monoclinic Li6SiWO8 (Pm, #6) was studied in PET-OMAD-S (machine-learned potential) (remark: without LO-TO splitting), where its top zone-centre optical mode equals 913 cm^-1.

Within EAM (force field), tetragonal Fe6CoPd5 (P4/mmm, #123) (remark: without LO-TO splitting) is found to have a top zone-centre optical mode of 251 cm^-1.

InGa4AlAs6 (P3m1) was studied in GFN1-xTB (tight binding) (remark: without LO-TO splitting), where its top zone-centre optical mode equals 327 cm^-1.

rhombohedral In6AlP3Sb4 (R3m, #160) (P = 1.5 GPa) was studied in PET-OMat-S (machine-learned potential) (remark: without LO-TO splitting), where its top zone-centre optical mode equals 317 cm^-1.

In the lab, unstrained Si (4-layer polytype, P63/mmc) shows a highest zone-centre phonon of 516 cm⁻¹ (powder, Raman at room temperature). Within SCC-DFTB (tight binding), hexagonal diamond silicon (P63/mmc, #194) (biaxially strained by +3.6% in the (0001) plane) (remark: without LO-TO splitting) is found to have a top zone-centre optical mode of 495 cm^-1.

tetragonal Li2InCl5 (I4/m, #87) was studied in SevenNet-l3i5 (machine-learned potential) (remark: without LO-TO splitting), where its top zone-centre optical mode equals 489 cm^-1.

As measured, CuInO2 (3-layer polytype, R-3m) has a highest zone-centre phonon of 678 cm⁻¹ (powder, Raman). Within SevenNet-l3i5 (machine-learned potential), rhombohedral copper indium oxide (R3m, #160) (remark: without LO-TO splitting) is found to have a top zone-centre optical mode of 422 cm^-1.

rock-salt zirconium monosulfide was studied in PBEsol (remark: without LO-TO splitting), where its top zone-centre optical mode equals 262 cm^-1.

Ca2ZrTiO6 (P4/mmm) was studied in rigid-ion Morse (force field) (remark: without LO-TO splitting), where its top zone-centre optical mode equals 1045 cm^-1.

trigonal Li3LaBi2 (P-3m1, #164) was studied in PET-OMat-S (machine-learned potential) (remark: without LO-TO splitting), where its top zone-centre optical mode equals 338 cm^-1.

Within LDA, In2PSb (P3m1) (+1.5% uniaxial strain along [0001]) (remark: without LO-TO splitting) is found to have a top zone-centre optical mode of 296 cm^-1.

rhombohedral ScCdInO4 (R3m, #160) (P = 5 GPa) was studied in PBEsol (remark: without LO-TO splitting), where its top zone-centre optical mode equals 607 cm^-1.